Computed values

half-Heusler titanium nickel tin
functional: r²SCAN
heat of formation: -0.58 eV per atom

Pt2B (P63/mmc)
functional: optB86b-vdW
heat of formation: -0.17 eV per atom

A15 V3Ir (Pm-3n)
functional: LAK
heat of formation: -0.55 eV per atom

dolomite (calcium magnesium carbonate)
functional: RPBE
heat of formation: -2.02 eV per atom
experimental value: formation enthalpy = -2326.3 kJ/mol (dolomite, 298 K)

Cs2Hg3I8 (Cm)
functional: LAK
heat of formation: -0.72 eV per atom

bismuth copper oxyselenide (BiCuOSe) (P4/nmm)
functional: rev-vdW-DF2
heat of formation: -0.71 eV per atom

CsSbSe2 (P21/c)
functional: r2SCAN+rVV10
heat of formation: -0.85 eV per atom

β-germanium nitride
functional: PBE0
heat of formation: -0.10 eV per atom
experimental value: Ge3N4 (phase not stated): formation enthalpy = -0.0967 eV/atom (298 K)

orthorhombic perovskite sodium magnesium fluoride
functional: revPBE
heat of formation: -3.12 eV per atom
experimental value: formation enthalpy = -1702 kJ/mol (powder, 298 K, precipitation calorimetry)

Ba2GaSe4 (P21/c)
functional: BEEF-vdW
heat of formation: -1.49 eV per atom

magnesium bromide (MgBr2) (P-3m1)
functional: MACE-MPA-0 (a learned potential that was trained on PBE), at its own relaxed structure and not DFT's
heat of formation: -1.50 eV per atom
experimental value: formation enthalpy = -524 kJ/mol (298 K)

Tl2Cu2SnS4 (Ibam)
functional: r²SCAN
heat of formation: -0.42 eV per atom

alpha-copper(I) azide
functional: GGA-PBEsol
heat of formation: 0.52 eV per atom
experimental value: formation enthalpy = 280.3 kJ/mol (298.15 K)

M-type hexaferrite PbFe12O19
functional: r2SCAN, corrected for spin-orbit coupling
heat of formation: -1.63 eV per atom

W5Si3-type Cr5Si3
functional: AM05
heat of formation: -0.41 eV per atom
experimental value: formation enthalpy = -64 kcal/mol (298 K)

rutile-type iridium oxide
functional: r2SCAN+D4
heat of formation: -0.97 eV per atom
experimental value: formation enthalpy = -249.4 kJ/mol

spinel tin nitride
functional: GGA-PBE
heat of formation: 0.26 eV per atom

LaAu2Ge2 (I4/mmm)
functional: optB86b-vdW
heat of formation: -0.63 eV per atom

Ba5Nb4O15 (P-3m1)
functional: PBE0
heat of formation: -3.05 eV per atom

olivine-type Cd2GeO4 (Pnma)
functional: r2SCAN+D4
heat of formation: -1.61 eV per atom

C14 YOs2 (P63/mmc), on the r2SCAN structure
functional: RPA
heat of formation: -0.30 eV per atom
experimental value: formation enthalpy = -74.4 kJ/mol (powder, direct synthesis calorimetry at 1473 K)

hexagonal InGaO3 (P63/mmc)
functional: r²SCAN
heat of formation: -1.96 eV per atom

greenockite (cadmium sulfide)
functional: r²SCAN
heat of formation: -0.81 eV per atom
experimental value: formation enthalpy = -34.5 kcal/mol (α, wurtzite, 298 K)

YAG (YAG) (Ia-3d)
functional: GGA-PBEsol
heat of formation: -3.35 eV per atom
experimental value: formation enthalpy = -7177 kJ/mol (298 K, calorimetry)

γ-CuTi-type TiAg
functional: BLYP
heat of formation: -0.08 eV per atom
experimental value: formation enthalpy = -3.199 kJ/mol (powder, direct synthesis calorimetry)

YAB (YAB) (R32)
functional: HSE
heat of formation: -2.96 eV per atom

Zr5Sn3 (P63/mcm)
functional: r2SCAN+rVV10, corrected for spin-orbit coupling
heat of formation: -0.67 eV per atom
experimental value: formation enthalpy = -570 kJ/mol

argyrodite Ag8GeS6
functional: GGA-PBEsol
remark: it relaxed far from the starting structure
heat of formation: -0.14 eV per atom
experimental value: formation enthalpy = -0.199 eV per atom (at 298 K, by electromotive force measurements)

CsCl-type PdAl
functional: RPBE
heat of formation: -0.85 eV per atom
experimental value: PdAl (phase not stated): formation enthalpy = -180 kJ/mol

LaB4 (P4/mbm)
functional: r²SCAN
heat of formation: -0.62 eV per atom

sodium trihydrogen selenite (NaH3Se2O6) (P21/c)
functional: HSEsol
heat of formation: -1.10 eV per atom
experimental value: formation enthalpy = -1316.6 kJ/mol (single crystal, 298.15 K, solution/reaction calorimetry)

KSb5S8 (Pc)
functional: revPBE
remark: it relaxed far from the starting structure
heat of formation: -0.38 eV per atom